When Al3Mo (Immm) is calculated with DFT (r2SCAN), the V/N is 15.0 Å^3/atom. In experiments on Al3Mo (Cm), the volume is 15.11 Å³/atom (diffraction).

We ran r²SCAN+D4 on CuHS (P-3m1) and found that its V/N is 13.7 Å^3/atom.